LDA (VWN) run on Li2Ta3 (space group I4/mmm, no. 139) finished: D(E) averaged from about 0.2 eV below to about 0.2 eV above EF = 0.773 states/eV per atom
PBEsol run on Sc3ZrN4 (space group Cmmm), on the lattice of Sc3TiN4 finished: electron-phonon interaction constant lambda = 0.252, 300 K electron mean free path = 20.74 nm
HSE06 run on CdSr2Se3 (space group Immm, no. 71) finished: calculated band gap = 2.29 eV
LDA run on BeCu2SiS4 (space group I-42m), +3% biaxial strain in the (100) plane finished: calculated band gap = 1.32 eV
PBEsol run on AuCa2As (space group R3m, no. 160) finished: E_f = -0.82 eV/atom
HISS run on Mo2B (space group P-31m, no. 162) finished: calculated band gap = 0.00 eV [observed: Mo2B (I4/mcm): band gap = 0 eV (a metal, no gap)]
HSE06 run on MgZr2Rh (space group P4mm), +1.5% uniaxial strain along [110], other dimensions held finished: frequency of the lowest Γ-point optical mode (negative values denote imaginary frequencies) = 122.8 cm^-1
HSE06+BSE run on LiO (space group P-62m, no. 189), +2% uniaxial strain along [1-100] finished: electron–hole binding energy of the lowest direct excitonic state = 3.279 eV
r2SCAN run on Sn2PbSe3 (space group P-3m1, no. 164) finished: frequency of the lowest Γ-point optical mode (negative values denote imaginary frequencies) = -47.09 cm^-1
PBEsol run on NbHfSi2C4 (space group P3m1, no. 156), -1.5% biaxial strain in the (0001) plane finished: D(E) averaged from about 0.2 eV below to about 0.2 eV above EF = 0.388 states/eV per atom, energy relative to the unstrained structure = 6.320 meV/atom, mean in-plane stress σ∥ (positive = tensile) = -5.477 GPa
PBEsol run on Pb2Mg2Sr (space group I4/mmm, no. 139) (remark: without LO-TO splitting) finished: highest phonon wavenumber at q = 0 (without LO–TO splitting) = 291 cm^-1
LAK run on CuMnIr2Mg8 (space group P422, no. 89) (remark: not the ground state) finished: D(E) averaged from about 0.4 eV below to about 0.4 eV above EF = 0.413 states/eV per atom, spin polarisation of the electronic states near the Fermi level = -21.24 %, maximum site-projected spin moment = 4.123 Bohr magnetons
r2SCAN run on ZnMg5O6 (space group R32, no. 155), +0.5% biaxial strain in the (0001) plane finished: lattice parameter a = 6.049 Å, c lattice constant = 12.58 Å, theoretical density = 3.534 g/cm3, ⟨dNN⟩ = 2.014 Å, min. Mg–1NN distance = 2.011 Å, largest Mg–ligand distance in the first coordination shell = 2.097 Å
HSE06 run on CuKSe (space group Cmcm, no. 63) finished: calculated minimum direct band gap = 3.089 eV
TM run on Pt2CoMn9 (space group P-3m1, no. 164) (remark: not the ground state) finished: D(E) averaged from about 0.4 eV below to about 0.4 eV above EF = 1.091 states/eV per atom, spin polarisation of the electronic states near the Fermi level = 7.70 %, maximum site-projected spin moment = 1.445 Bohr magnetons
LAK run on Ti5C2N3 (space group P-6m2) finished: E_f = -0.97 eV/atom